Computed values

orthorhombic GaNdO3 [Pnma] by the Hubbard-I limit (on PBEsol, with multiplets scaled to measurement) -> valence of the f ion in the Hubbard-I limit 3, Hubbard-I charge-transfer energy ΔCT (filled bands → f shell) 5.4 eV
hexagonal Yb5P3O13H [P63] by the Hubbard-I limit (on PBEsol, with multiplets scaled to measurement) -> valence of the f ion in the Hubbard-I limit 2